Compound  Symmetry  System  Theory  Remark  Theoretical band gap [eV]  expt.
TaWMoSe6  Cm  sheet, 1 layer  HSE06+D3(BJ)  -  0.0  -
(100)-oriented MgZn$_{2}$S$_{3}$ surface  Cmc2$_{1}$  5.8 Å thick film  GW (G₀W₀@PBE)  -  5.3  -
(110)-oriented La$_{3}$AuS$_{6}$ surface  P$\bar{1}$  7.1 Å thick film  HSE06  -  1.7  -
RbAg$_{3}$Se$_{2}$  C2/m  -  r2SCAN  -  0.4  -
(100)-oriented CsAc$_{2}$F$_{7}$ surface  Cmmm  11.6 Å thick film  HSE06  -  7.4  -
Ta$_{2}$Nb$_{2}$W$_{5}$  Immm  -  HSE06  -  0.0  -
Fe3Co2Ni  P4mm  (110) surface, 3.5 Å film  PBEsol+DMFT  -  0.0  -
TiS$_{3}$  P2$_{1}$/m  -  rev-vdW-DF2  -  0.3  band gap = 0.9 eV (77 K, photocurrent spectroscopy)
SrMn$_{2}$F$_{6}$  C2/m  -  r2SCAN+rVV10  not the ground state  2.5  -
(100)-oriented Hf$_{2}$WGa$_{2}$ surface  P4/mbm  3.4 Å thick film  r2SCAN  -  0.0  -
(100)-oriented Ru$_{3}$RhAl$_{4}$ surface  I4/mmm  6.3 Å thick film  HISS  -  0.0  -
Zr3Pd5  P4/mmm  (110) surface, 7.3 Å film  HSE06  -  0.0  -
Ti3TaGa2C2  P3m1  (11-20) surface, 6.1 Å film  HSE06  -  0.0  -
(100)-oriented inverse trirutile Cr$_{2}$WO$_{6}$ surface  P4$_{2}$/mnm  4.6 Å thick film  PBEsol+DMFT  not the ground state  1.4  -
RuNiSi  -  (001)-oriented film, ~10 Å thick, indexed on the ordered crystal's axes, outermost Ni replaced by Pd  HISS  -  0.0  -
CuSiP$_{2}$  I$\bar{4}$2d  -  HSE06  -  0.0  -
CoSbS$_{3}$  C2/m  nanosheet, 1L nanosheet  HSE06  doubtful: the gap is so narrow that the bands may be crossed or inverted  0.1  -
RhNi3Pd2  P4/mmm  -  PBEsol  -  0.0  -
(110)-oriented Tl$_{2}$HgBr$_{4}$ surface  C2/m  8.4 Å thick film  SCAN  -  3.1  -
(10$\bar{1}$0)-oriented LaRhIn surface  P$\bar{6}$2m  6.5 Å thick film  HSE06  -  0.0  -
Ta6Al7  -  (10-11) film, about 13 Å thick, with Si for the outermost Al  HISS  -  0.0  -
(10$\bar{1}$0)-oriented VCu$_{2}$ surface  P6/mmm  7.2 Å thick film  r2SCAN+rVV10  -  0.0  -
SrIr2SnSb  P4/nmm  (100) surface, 8.8 Å film  HSE12s  -  0.0  -
ZrTiPt2Si2  Pmc21  (010) surface, 14.9 Å film  LDA (VWN)  -  0.0  -